Simulation summary

When ordered SnS0.75Te0.25 (Cmmm) is calculated with r²SCAN, the cell volume per atom is 26.4 Å³/atom. We ran r²SCAN on monoclinic gallium(III) sulfide (under biaxial strain of +2.4% in the (001) plane) and found that its cell volume per atom is 22.8 Å³/atom. In the lab, unstrained Ga2S3 (Cc) shows a volume of 21.34 Å³/atom (294 K, diffraction). We ran PET-OMat-S (machine-learned potential) on Nb4Mo3Ru (Pmmm) and found that its cell volume per atom is 16.7 Å³/atom. We ran vdW-DF3-opt1 on Y4Ir7Ge6 (Im-3m) and found that its cell volume per atom is 17.0 Å³/atom. We ran MS1 on NaBaAgHfS4 (P-42c) and found that its cell volume per atom is 26.2 Å³/atom. When MoSnS2Se2 (R3m) (3 GPa) is calculated with r2SCAN+D3(BJ), the cell volume per atom is 20.2 Å³/atom. We ran rev-vdW-DF2 on PdAg2Sn4 (C2/m) and found that its cell volume per atom is 23.7 Å³/atom. When Zn2Ge2PAs3 (Amm2) is calculated with r²SCAN, the cell volume per atom is 22.0 Å³/atom. We ran HSE on barium carbide (C2/c) and found that its cell volume per atom is 23.3 Å³/atom. When Na2CdSiSeS3 (P2) is calculated with HSE, the cell volume per atom is 22.0 Å³/atom. We ran rVV10 on niobium ditelluride (P-6m2) (-3% [1-100] uniaxial strain) and found that its cell volume per atom is 27.4 Å³/atom. Measurements on unstrained NbTe2 (C2/m) find a volume of 26.20 Å³/atom (diffraction). We ran GGA-PBEsol on Ce2AgAuSn2 (P3m1) and found that its cell volume per atom is 24.0 Å³/atom.